Sn<sub>3</sub>Pd (space group Pmmn, no. 59) (+1% biaxial (001) strain at constant perpendicular cell length) was studied in DFT-r2SCAN (remark: doubtful: the k-mesh, or the interpolation on it, may be too coarse), where its D(E) averaged from about 0.2 eV below to about 0.2 eV above E<sub>F</sub> equals 0.450 states/eV per atom.

Ga3B3As4Bi2 (space group P3m1) (on the lattice of Ga3B3As4Sb2) was studied in DFT-r2SCAN, where its mean NN distance equals 2.280 Å and its mean bond length between the Bi site and its 4 nearest neighbours equals 2.425 Å.

Within EV93, Al<sub>5</sub>P<sub>2</sub>As<sub>3</sub> (space group I-4m2, no. 119) is found to have a hole effective mass m<sub>h</sub>* harmonically averaged over directions of 0.351 m0.

C5FeO5 (space group C2/c) (at 6 GPa) was studied in r²SCAN+rVV10, where its mean atomic volume equals 12 Å³/atom. Experiment gives C5FeO5 (C2/c) at ambient pressure a volume of 16.01 Å³/atom (diffraction).